Simulation summary

formula & space group & system & lab value & functional & remark & top zone-centre optical mode [cm-1] \\
\hline
MnFe2Co4Ni5 & Pmm2, no. 25 & - & - & MACE-MPA-0 (machine-learned potential) & without LO-TO splitting & 249 \\
LaRu2Ge2 & I4/mmm & +2% biaxial strain in the (110) plane, other dimensions held & - & MACE-MPA-0 (machine-learned potential) & without LO-TO splitting & 246 \\
SrLaAlO4 & I4mm, no. 107 & - & - & SevenNet-0 (machine-learned potential) & without LO-TO splitting & 629 \\
YSi2 & P6/mmm & +2% biaxial strain in the (0001) plane & - & PET-OMAD-S (machine-learned potential) & without LO-TO splitting & 371 \\
HfGeO4 & I-4m2 & - & - & PET-OMat-S (machine-learned potential) & without LO-TO splitting & 716 \\
ordered InSb0.2As0.8 & I-4m2, no. 119 & - & - & GFN1-xTB (tight binding) & without LO-TO splitting & 233 \\
B2 ScIr & Pm-3m, no. 221 & - & - & PET-OMAD-S (machine-learned potential) & without LO-TO splitting & 211 \\
SnSi & F-43m & -1.5% biaxial strain in the (111) plane & - & GFN1-xTB (tight binding) & without LO-TO splitting & 368 \\
ordered In0.75Ga0.25P & Amm2, no. 38 & +3.38% shear strain between [100] and [010] & - & r²SCAN & without LO-TO splitting & 345 \\
KScTi2O6 & Pmm2, no. 25 & - & - & GGA-PBEsol & without LO-TO splitting & 771 \\
rock-salt HfN & - & - & - & LAK & without LO-TO splitting & 489 \\
ordered W0.5Mo0.5Se2 & P-6m2, no. 187 & - & - & rev-vdW-DF2 & without LO-TO splitting & 343 \\
hexagonal close-packed Ge & - & - & Ge (P63/mmc): highest zone-centre phonon = 299.4 cm⁻¹ (nanostructure, doped, polarised micro-Raman at room temperature) & GGA-PBE & without LO-TO splitting & 111 \\
ordered Cd0.5Zn0.5Se & R3m, no. 160 & +2% biaxial strain in the (0001) plane, other dimensions held & - & PET-OMAD-S+D3(BJ) (machine-learned potential) & without LO-TO splitting & 211 \\
ordered Ta0.5Nb0.5P & P-6m2, no. 187 & at 4 GPa & - & r²SCAN & without LO-TO splitting & 410 \\
In3SbP2 & I-4m2 & -1.5% biaxial strain in the (110) plane & In3SbP2 (alloy, F-43m): highest zone-centre phonon = 295 cm⁻¹ (film, room-temperature Raman scattering) & r²SCAN & without LO-TO splitting & 306 \\